Computed values

Ta2O5 in C2/m
functional: optB86b-vdW
electron band mass: 0.75 m_0

rock-salt InN, +1.6% uniaxial strain along [001]
functional: GFN1-xTB (tight binding)
remark: without LO-TO splitting
top zone-centre optical mode: 265 cm^-1
experiment: InN (F-43m): highest zone-centre phonon 457 cm⁻¹ (film, Raman scattering)

Fe4Pd2AlBi in R3m
functional: PET-OMat-S (machine-learned potential)
remark: without LO-TO splitting
top zone-centre optical mode: 311 cm^-1

theta-TaN, +1% biaxial strain in the (0001) plane, other dimensions held
functional: DFT-PBE
density of states N(E) averaged over approximately EF ± 0.2 eV: 0.035 states/eV per atom
strain energy: 5.076 meV per atom
mean in-plane stress σ∥ (positive = tensile): 7.973 GPa